Computed values

K3NaSn3Se8 (P4/nbm, No. 125) / r2SCAN+rVV10 / crystal cohesive energy: 3.32 eV/atom
2H-tungsten diselenide / PBE+U (remark: the highest of several in any direction) / LO phonon frequency at Γ: 300 cm^-1
sodium beta-alumina (NaAl11O17) / vdW-DF2 / a-axis lattice constant: 5.706 Å / lattice constant c: 22.977 Å; vs measured: a = 5.59, c = 22.6 Å (β-alumina)
beta-gallium oxide / GGA-PBE / a-axis lattice constant: 12.464 Å / length of lattice vector b: 3.087 Å / lattice constant c: 5.882 Å / β: 103.69 °; vs measured: a = 12.214, b = 3.037, c = 5.798 Å (beta (monoclinic), on the paper's own axes)
Sr(NO3)2 (Pa-3) / PBE+D3 / electronic dielectric constant: 2.55; vs measured: electronic permittivity 2.46
berthierite (FeSb2S4) (Pnma, No. 62) / HSE / θ_Debye: 228 K; vs measured: Debye temperature 247 K (orthorhombic berthierite, ceramic, calorimetric, heat capacity below 6 K)
CsInTe2 (C2/c, No. 15) / GGA-PBEsol / V/N: 42.3 Å³ per atom; vs measured: volume 42.56 Å³/atom (293 K, diffraction)
Zr5Ge3 (P63/mcm, No. 193) / vdW-DF3-opt2 / V/N: 19.6 Å³ per atom
black orthorhombic cesium lead iodide / LDA / E_form: -0.99 eV/atom; vs measured: formation enthalpy -538.9 kJ/mol (solution calorimetry in DMSO)
cadmium chromium selenide spinel / PBE+D3 (remark: D3 may have made this false) / E_form: -0.59 eV/atom
1T-zirconium disulfide (P-3m1, No. 164) / revPBE (remark: it relaxed far from the starting structure) / highest zone-center phonon frequency with LO-TO splitting: 329 cm^-1
rock-salt zirconium carbide / r²SCAN / modulus of elasticity in shear (isotropic): 172 GPa / tensile modulus (isotropic): 413 GPa / isotropic transverse contraction ratio: 0.202 / elastic modulus C11: 473 GPa / elastic modulus C12: 109 GPa / elastic modulus C13: 109 GPa; vs measured: shear modulus 170 GPa (single crystal), Young's modulus 410 GPa (cubic), Poisson's ratio 0.196, C11 472 GPa (cubic, single crystal, 298 K), C12 98.7 GPa (rock salt, single crystal)
SbF3 (antimony trifluoride) (Ama2, No. 40) / BLYP / a-axis lattice constant: 7.180 Å / length of lattice vector b: 8.080 Å / lattice constant c: 5.382 Å; vs measured: a = 7.26, b = 7.46, c = 4.95 Å (diffraction, on the paper's own axes)
half-Heusler ZrNiSn (F-43m) / OFR2 / elastic modulus C33: 253 GPa / elastic modulus C44: 72.9 GPa / elastic modulus C66: 72.9 GPa
tetragonal dimanganese antimonide (P4/nmm, No. 129) / r²SCAN / a-axis lattice constant: 4.177 Å / lattice constant c: 6.503 Å; vs measured: a = 4.088 Å (tetragonal)
spinel zinc gallate / r2SCAN+D3 / a-axis lattice constant: 8.305 Å; vs measured: a = 8.37 Å (spinel)
Rb2Cu2TiS4 (P42/mcm, No. 132) / LDA / E_form: -1.14 eV/atom
BaPd(IO3)4 (P1, No. 1), r2SCAN-optimized structure / B3LYP / calculated band gap Eg: 4.14 eV; vs measured: band gap 1.97 eV (UV-vis diffuse reflectance)
cyanospinel potassium tetracyanocadmate / HSEsol / E_form: -0.02 eV/atom
L10 NbIr / B3LYP / bulk modulus: 260 GPa; vs measured: bulk modulus 301 GPa (CuAu type)
rhombohedral antimony triiodide (R-3, No. 148) / HSE / calculated min. direct gap: 3.03 eV; vs measured: band gap 2.3 eV
Lu5Ge3 (P63/mcm, No. 193) / r²SCAN / a-axis lattice constant: 8.242 Å / lattice constant c: 6.189 Å; vs measured: a = 8.24, c = 6.17 Å (hexagonal)
B3 beryllium telluride / r²SCAN (remark: of the electrons alone, at long wavelengths) / index of refraction (n): 2.62 / Δn: 0.000; vs measured: refractive index 2.65 (at 589 nm)
CePt (Cmcm, No. 63) / rev-vdW-DF2 / E_form: -1.06 eV/atom; vs measured: formation enthalpy -207.6 kJ/mol, or -1.076 eV/atom (298 K, high temperature calorimetry)